Computed values

Compound & Symmetry & Case & measured & Method & Remark & Maximum zone-center phonon frequency (no LO-TO splitting) [1/cm] \\
\hline
beryllium bromide & Ibam & uniaxial strain ∥ [001]: +3%, transverse dimensions constant & unstrained BeBr2 (Ibam): highest zone-centre phonon 585 cm⁻¹ (powder, Raman spectroscopy) & PBE+D3(BJ) & without LO-TO splitting & 579 \\